Calculated properties

With GGA-PBEsol, we obtain for gold(I) sulfide [Pn-3m] (at 4 GPa) a volume per atom of 22.9 Å³/atom. In the lab, Au2S (Pn-3m) at ambient pressure shows a volume of 21.09 Å³/atom (diffraction).
With GGA-PBEsol, we obtain for titanium orthosilicate [I-4m2] a VRH shear modulus G of 93.99 GPa, a Young's modulus E in the Hill approximation of 246.6 GPa, a C11 of 393.0 GPa, a C12 of 126.9 GPa and a C13 of 154.7 GPa.
With GGA-PBEsol, we obtain for gallium arsenide (+1.5% shear strain between [110] and [001]) a me* of 0.02 m_e. Experimentally, unstrained GaAs (zinc blende, F-43m) has an electron mass of 0.067 m_e (literature value).
With GGA-PBEsol, we obtain for KTaO3 [Pm-3m] a Poisson's ratio (Voigt–Reuss–Hill average) of 0.239, a polycrystalline longitudinal elastic wave velocity vl of 7.325 km/s, a transverse sound velocity vt of the polycrystalline aggregate of 4.290 km/s and a θD from elastic constants of 606.9 K. In the lab, KTaO3 (Pm-3m) shows a Poisson's ratio of 0.27 and a Debye temperature of 594 K (cubic perovskite, from elastic constants, low-temperature limit).